Benchmark for Na10YbSn12 (I-43m)

Volume
- calculated, r2SCAN meta-GGA: 30.5 Å³/atom
- lab: 30.35 Å³/atom (diffraction)